DFT results

Formula  Symmetry  System  Functional  Remark  Result  experiment
NaHfGa8 intermetallic  C2/m, #12  (010) surface plane, thickness t = 9.0 Å  DFT-PBEsol  -  electronic DOS in a window of about ±0.2 eV centered on the Fermi energy 0.382 states/eV per atom  -
Hf2Pd intermetallic  I4/mmm, #139  (100) surface plane, thickness t = 9.8 Å  r2SCAN+D3(BJ)  -  electronic DOS in a window of about ±0.2 eV centered on the Fermi energy 0.701 states/eV per atom  -
HfVS4 (hafnium vanadium sulfide)  C2/m, #12  2D sheet, 1-layer slab  r2SCAN+D3(BJ)  -  electronic DOS in a window of about ±0.2 eV centered on the Fermi energy 0.283 states/eV per atom; spin polarization ratio near the Fermi energy 89.74 %; max. atomic spin moment ms 1.142 Bohr magnetons  -
TaTiGe2Si2  F222, #22  -  DFT (r2SCAN)  -  electronic DOS in a window of about ±0.2 eV centered on the Fermi energy 0.267 states/eV per atom  -
TiCo2Al  P4/mmm  -  DFT-PBE  -  electronic DOS in a window of about ±0.2 eV centered on the Fermi energy 0.520 states/eV per atom; mean Fermi velocity ⟨vF⟩ 3.106 10⁵ m/s; spin polarization ratio near the Fermi energy 50.03 %; max. atomic spin moment ms 0.636 Bohr magnetons  TiCo2Al (Fm-3m): ordered moment 0.35 μB (for Co)
Cd2SnSe2Te  P3m1, #156  -  DFT-PBE  -  electronic DOS in a window of about ±0.2 eV centered on the Fermi energy 0.141 states/eV per atom  -
Zr2SiGe(100) surface  Pmn21, #31  thickness t = 5.7 Å  DFT-PBEsol  -  electronic DOS in a window of about ±0.2 eV centered on the Fermi energy 0.422 states/eV per atom  -
NiFe intermetallic  -  (001)-oriented film, ~9 Å thick ({10-10} of the parent hexagonal lattice), outermost Fe replaced by Ru  DFT (r2SCAN)  -  electronic DOS in a window of about ±0.2 eV centered on the Fermi energy 0.760 states/eV per atom; spin polarization ratio near the Fermi energy -33.34 %; max. atomic spin moment ms 2.922 Bohr magnetons  -
Ba2SrPt3Sb3  R32  -  DFT (r2SCAN)  -  electronic DOS in a window of about ±0.2 eV centered on the Fermi energy 0.523 states/eV per atom  -
TiGeSb  P4/nmm  -  DFT-PBEsol  -  electronic DOS in a window of about ±0.2 eV centered on the Fermi energy 0.441 states/eV per atom  -
gamma′-Co3Ti(111) surface  -  thickness t = 8.2 Å  DFT (r2SCAN)  doubtful  electronic DOS in a window of about ±0.2 eV centered on the Fermi energy 0.830 states/eV per atom; spin polarization ratio near the Fermi energy -73.88 %; max. atomic spin moment ms 1.550 Bohr magnetons  -
Ta6C5Si  -  (100)-oriented film, ~10 Å slab cut parallel to {110} of the cubic parent structure, with Mo occupying the outermost Ta sites  DFT-PBEsol  -  electronic DOS in a window of about ±0.2 eV centered on the Fermi energy 0.377 states/eV per atom  -
MoWGeSi3(010) surface  Amm2, #38  thickness t = 9.1 Å  DFT-PBEsol  -  electronic DOS in a window of about ±0.2 eV centered on the Fermi energy 0.474 states/eV per atom  -
CuSn4 intermetallic  Ccce, #68  (110) surface plane, thickness t = 11.1 Å  revPBE  doubtful  electronic DOS in a window of about ±0.2 eV centered on the Fermi energy 0.451 states/eV per atom  -
Zr2TaC3 (zirconium tantalum carbide)  P-3m1, #164  (10-10) surface plane, thickness t = 11.2 Å  DFT (r2SCAN)  -  electronic DOS in a window of about ±0.2 eV centered on the Fermi energy 0.323 states/eV per atom  -
Y2AlSnGe2 (yttrium aluminum tin germanide)  C2/m, #12  (100) surface plane, thickness t = 15.6 Å  DFT-PBE  -  electronic DOS in a window of about ±0.2 eV centered on the Fermi energy 0.460 states/eV per atom  -